First-principles data

| compound | symmetry | case | theory | remark | result | experimental value |
|---|---|---|---|---|---|---|
| PtNi3 | Cmmm | +4.5% shear strain between [010] and [100] | SCAN | - | electronic DOS in a window of about ±0.2 eV centered on the Fermi energy 0.468 states/eV per atom; average v_F 4.957 10⁵ m/s; spin polarization around the Fermi energy -19.43 %; largest on-site spin moment 1.027 Bohr magnetons | - |
| MnFe2Pd3 | P4/mmm | +1.5% shear strain between [001] and [100] | DFT (LDA) | - | electronic DOS in a window of about ±0.2 eV centered on the Fermi energy 0.732 states/eV per atom; spin polarization around the Fermi energy -55.08 %; largest on-site spin moment 3.461 Bohr magnetons; strain energy E_s 0.996 meV per atom; shear stress component 1.637 GPa | - |
| L12 AuCu3 | Pm-3m | +0.8% biaxial strain in the (001) plane | DFT (r2SCAN) | - | electronic DOS in a window of about ±0.2 eV centered on the Fermi energy 0.276 states/eV per atom; strain energy E_s 0.673 meV per atom; average in-plane stress (σ_xx + σ_yy)/2 (tensile > 0) 1.034 GPa | - |
| Ni3Cu4 | I4/mmm | at 4 GPa | DFT (r2SCAN) | - | electronic DOS in a window of about ±0.2 eV centered on the Fermi energy 0.739 states/eV per atom; spin polarization around the Fermi energy -40.64 %; largest on-site spin moment 0.556 Bohr magnetons | - |
| SrRu2As2 | I4/mmm | - | DFT (r2SCAN) | - | electronic DOS in a window of about ±0.2 eV centered on the Fermi energy 0.334 states/eV per atom | - |
| Ag2AuSn | P3m1 | - | r²SCAN+D3(BJ) | - | electronic DOS in a window of about ±0.2 eV centered on the Fermi energy 0.290 states/eV per atom; average v_F 11.44 10⁵ m/s | - |
| SnSi3 | P-4m2 | on the lattice of GeSi3 | AM05 | doubtful | electronic DOS in a window of about ±0.2 eV centered on the Fermi energy 0.025 states/eV per atom | - |
| hcp cobalt | P63/mmc | at 20 GPa | DFT (PBEsol) | - | electronic DOS in a window of about ±0.2 eV centered on the Fermi energy 0.834 states/eV per atom; spin polarization around the Fermi energy -48.63 %; largest on-site spin moment 1.570 Bohr magnetons | Co (P63/mmc) at ambient pressure: ordered moment = 1.71 μB (powder, for Co) |